Calculated properties

At the vdW-DF-cx level, monoclinic LiYO2 (space group P2_1/c) ((001)-plane biaxial strain: +1.2%) shows an average electron effective mass of 0.47 m_e.
At the PBE level, Tl-2201 (space group I4/mmm) (biaxially strained by +2.25% in the (100) plane, cell otherwise fixed) shows a nearest-neighbor distance averaged over all atoms of 2.151 Å, a shortest center-to-vertex distance in the Cu coordination polyhedron of 1.953 Å and a longest Cu–neighbour distance in the first coordination sphere of 1.997 Å.
According to SCAN, HfVTiN3 (space group P3m1) (lattice parameters set to HfZrTiN3 values) has a calculated E_gap of 0.00 eV.
At the PBEsol level, KMgYN2 (space group P-4m2) (at a pressure of 2 GPa) shows an average volume per atom of 20.2 Å3/atom.
At the r2SCAN level, Si3C2Ge (space group Imm2) shows a density of states within about 0.2 eV of the Fermi energy of 0.121 states/eV per atom.
According to LDA, Cd2SeTe (space group R3m) ((0001)-plane biaxial strain: -2.4%) has a calculated E_gap of 0.00 eV.
At the PBE+D3(BJ) level, Nb2Mo2S7Se (space group P3m1) shows a density of states within about 0.4 eV of the Fermi energy of 0.368 states/eV per atom.
At the WC level, SiGe (space group P-3m1) (-1.5% axial strain in the [0001] direction) shows an average electron effective mass of 0.24 m_e.
At the PBE level, Ga3AlP4 (space group Cm) ((001)-plane biaxial strain: -1.5%) shows a direction-averaged hole mass mh (harmonic mean) of 0.294 m_e, a total energy per atom referenced to zero strain of 4.649 meV/atom and an average in-plane stress (tensile positive) of -2.411 GPa.
At the PBE level, MoAg (space group Cmmm) (+2% biaxial strain in the (100) plane, other dimensions held) (remark: doubtful) shows a longest Ag–neighbour distance in the first coordination sphere of 3.160 Å.
At the BLYP level, HfSn3S8 (space group R-3m) shows a formation energy per atom of -0.63 eV per atom.
According to r2SCAN, In4AlP2Sb3 (space group R3m) (remark: doubtful) has a density of states within about 0.2 eV of the Fermi energy of 0.020 states/eV per atom.
According to PBEsol, InAlBi2 (space group F-43m) has a formation energy per atom of 0.09 eV per atom.
According to Vashishta (force field), SiO2 (space group P6222) (-1.2% uniaxial strain along [1-100]) has an average volume per atom of 13.2 Å3/atom. Experimentally, unstrained SiO2 (P6222) has a volume of 13.23 Å³/atom (diffraction).
At the PBEsol level, rock salt scandium nitride (space group Fm-3m) (lattice parameters set to HfN values) shows a Poisson's ratio (Voigt–Reuss–Hill average) of 0.182, a polycrystalline longitudinal sound velocity of 9.734 km s⁻¹, an isotropic aggregate VS of 6.070 km s⁻¹ and a Debye temperature from elastic constants of 885.6 K. As measured, unstrained ScN (Fm-3m) has a Debye temperature of 721 K.
According to GFN1-xTB (tight binding), SnSi5Ge6 (space group Pm) has an average volume per atom of 23.8 Å3/atom.
At the r2SCAN level, KMgBi (space group P4/nmm) shows an average volume per atom of 33.7 Å3/atom.
At the rev-vdW-DF2 level, PbZnS2 (space group P3m1) shows an average volume per atom of 23.3 Å3/atom.
According to PBE, γ-Si3N4 (space group Fd-3m) has a frequency of the lowest Γ-point optical mode (negative values denote imaginary frequencies) of 304.6 cm⁻¹, a direction-averaged optical dielectric constant of 5.293, a long-wavelength refractive index n∞ averaged over polarisation directions of 2.300 and a refractive index difference ne − no of 0.000. Measurements on Si3N4 (amorphous) find an electronic permittivity of 3.8 and a refractive index of 2 (transparent range).
According to PBEsol, GeSiO4 (space group Cmmm) ((001)-plane biaxial strain: +1%) has a total energy per atom referenced to zero strain of 2.030 meV/atom and an average in-plane stress (tensile positive) of 4.174 GPa.
At the SevenNet-l3i5+D3(BJ) (machine-learned potential) level, gray arsenic (space group R-3m) (+1.2% axial strain in the [1-100] direction) shows an average volume per atom of 21.3 Å3/atom. Measurements on unstrained As (R-3m) find a volume of 21.52 Å³/atom (299 K, diffraction).
At the PBEsol level, BST50 (space group I4mm) shows an average electron effective mass of 0.57 m_e.
According to PET-OMat-S (machine-learned potential), Te2V2O9 (space group Fdd2) (biaxially strained by +3% in the (001) plane, cell otherwise fixed) has a total energy per atom referenced to zero strain of 4.137 meV/atom and an average in-plane stress (tensile positive) of 1.411 GPa.
At the PBE level, TbCo12B6 (space group R-3m) shows a formation energy per atom of -0.35 eV per atom.
According to r2SCAN, Ge3Si3N8 (space group Imm2) has a longest N–neighbour distance in the first coordination sphere of 1.993 Å.
According to GW (G₀W₀@PBE), aluminum nitride (-1.5% axial strain in the [11-20] direction) has a calculated smallest valence-to-conduction band gap at the same k-point of 5.618 eV. In experiments on unstrained AlN (2H, P63mc), the band gap is 6.2 eV (direct).
According to r2SCAN, Mg2Zn2S3Se (space group P3m1) has a Debye temperature from elastic constants of 329.3 K.
According to PET-OMat-S (machine-learned potential), CsCl-type RuSi (space group Pm-3m) (+2% biaxial strain in the (001) plane, other dimensions held) has a total energy per atom referenced to zero strain of 18.50 meV/atom and an average in-plane stress (tensile positive) of 11.20 GPa.
According to GLLB-SC, Pb2Hg2SeTe3 (space group Cm) has a calculated smallest valence-to-conduction band gap at the same k-point of 1.317 eV.
According to LDA, Sn3C2Ge (space group P3m1) (at a pressure of 12 GPa) has a density of states within about 0.4 eV of the Fermi energy of 0.174 states/eV per atom.
According to PBEsol, GeSi3 (space group R3m) (remark: without LO-TO splitting) has a top zone-centre optical mode of 499 cm⁻¹. Experimentally, Si0.75Ge0.25 (diamond-type random alloy, Fd-3m) has a highest zone-centre phonon of 502 cm⁻¹ (film, 300 K, Raman scattering).
According to MACE-MPA-0 (machine-learned potential), SrFePbBi (space group I4/mmm) (remark: not the ground state) has a formation energy per atom of -0.04 eV per atom.